Simulation summary

formula  space group  case  method  result  measured
WMoO6  #4  -  r2SCAN+rVV10  total magnetic moment per atom 0.00 μ_B/atom  -
Mn3GeSeS3  #160  -  r2SCAN+rVV10  ρ_calc 4.68 g/cm^3; energy above the lowest-energy combination of other phases 87 meV/atom; E_coh per atom 4.10 eV/atom  -
Hg(IO3)2  P21/c  -  r2SCAN+D4  ε_s 16.1  -
LiSbO3  #161  -  r2SCAN  maximum eigenvalue of the hole effective-mass tensor 3.09 m_e; vertical energy spacing from the valence band edge to the next band below 0.18 eV; minimum energy separation to the next conduction band for states near the CBM 4.68 eV; smallest energy separation to the next band among states near the valence band maximum 0.00 eV  -
Y2ThC2Br2  #166  -  HSE06+D3  total magnetic moment per atom 0.00 μ_B/atom  -
BiPO4  #15  -  r2SCAN+rVV10  maximum acousto-optic figure of merit M_2 for longitudinal waves 1.55 10⁻¹⁵ s³/kg; maximum Brillouin figure of merit n⁷p²/(ρv) 44.8 10⁻⁹ m² s/kg  -
BaTi2P2O  #123  -  PBEsol  total magnetic moment per atom 0.00 μ_B/atom  -
CuScTe2  P3m1  -  derived from a calculation of effective masses (r2SCAN on HSE06's structure, without spin-orbit coupling)  electron Fermi surface complexity factor 4.9  -
HgAs2O6  #162  -  HSE06+D3  E_f -1.11 eV/atom  -
KWSbO6  #74  -  r2SCAN with independent particles and HSE06's gap, at 589 nm  birefringence at 589 nm (if below the direct band gap) 0.077; refractive index n at 589 nm (below the direct band gap) 2.04  -
CsBaAs  #216  -  r2SCAN+rVV10  E_f -0.84 eV/atom  -
ZrTa2C2  R-3m  -  PBEsol  phonon-limited resistivity along the most conductive direction at 300 K 14.07 μΩ-cm; resistivity anisotropy ρ_max/ρ_min 1.11; phonon-limited electrical resistivity at 77 K from the Ziman formula 1.53 μΩ-cm; phonon-limited (1/ρ)(dρ/dT) at T = 300 K 0.46 % per K; electron momentum relaxation time at 300 K (Drude model) 24.3 fs; DFT-PBEsol intraband plasma frequency 3.72 eV  -
MgBeF4  #82  -  HSE06  calculated band-gap energy 9.07 eV  -
KNi2In9  P6/mmm  -  r2SCAN  ρ_calc 6.88 g/cm^3; energy above the lowest-energy combination of other phases 11 meV/atom; E_coh per atom 2.84 eV/atom; density of states at the Fermi energy 0.30 per eV per atom  -
LiBaLuO3  #63  temperature: 300  Boltzmann equation in PET-MAD, on a structure that the potential relaxed and DFT didn't  κ_C/(κ_P + κ_C) at 300 K (phonon BTE, ML potential) 7 %; 4-phonon scattering normalised by total scattering for heat-transporting modes at 300 K (phonon Boltzmann equation, MLFF) 8 %; phonon mean free path at which the normalized cumulative κ_L reaches 0.5 (BTE with an MLFF, T = 300 K) 12.3 nm  -
Na2Tl2OBr2  #139  -  rev-vdW-DF2  ρ_calc 5.59 g/cm^3; energy above the lowest-energy combination of other phases 54 meV/atom  -
TiNiGe  Pnma  -  r2SCAN  E_f -0.70 eV/atom  -
BiInSe2S  R3m  -  HSE06+D3  total magnetic moment per atom 0.00 μ_B/atom  -
Na4P2S6  C2/m  -  r2SCAN  total magnetic moment per atom 0.00 μ_B/atom  -
CsTe2O6  #166  -  r2SCAN  calculated band-gap energy 0.95 eV  band gap 1.36 eV (powder, diffuse reflectance)
1T-NiTe2  -  -  r2SCAN+rVV10  ρ_calc 7.70 g/cm^3; E_coh per atom 3.55 eV/atom; density of states at the Fermi energy 0.52 per eV per atom  density 7.58 g/cm³ (melonite, 298 K, X-ray cell volume)
NaIrSi  #198  -  r2SCAN  volume per atom 21.0 A^3/atom  -
LiCdPS4  #82  -  r2SCAN  ρ_calc 2.80 g/cm^3; energy above the lowest-energy combination of other phases -3 meV/atom; E_coh per atom 3.30 eV/atom  -
ThIr2Zn2  #139  -  r2SCAN  volume per atom 18.3 A^3/atom  -
Ca2Ga2Sb  #166  -  r2SCAN  E_f -0.75 eV/atom  -
Sr2GaSn  #38  -  linear response in PBEsol  electron-phonon coupling strength 0.22  -
weberite-type La3TaO7  Cmcm  -  r2SCAN  electronic part of the relative permittivity at the r²SCAN level 4.48  -
FeHF4  #74  -  r2SCAN+U  calculated band-gap energy 3.75 eV  -
Sc4Ru3Cl2  #139  -  r2SCAN+rVV10  ρ_calc 5.78 g/cm^3; energy above the lowest-energy combination of other phases 70 meV/atom; E_coh per atom 5.47 eV/atom; density of states at the Fermi energy 0.30 per eV per atom  -
ZrGeTe3Se  #12  -  r2SCAN+rVV10  total magnetic moment per atom 0.00 μ_B/atom  -
Zr2SeS2  #71  -  r2SCAN  E_f -1.72 eV/atom  -
LuRe2Si2  #139  -  r2SCAN  volume per atom 16.6 A^3/atom  -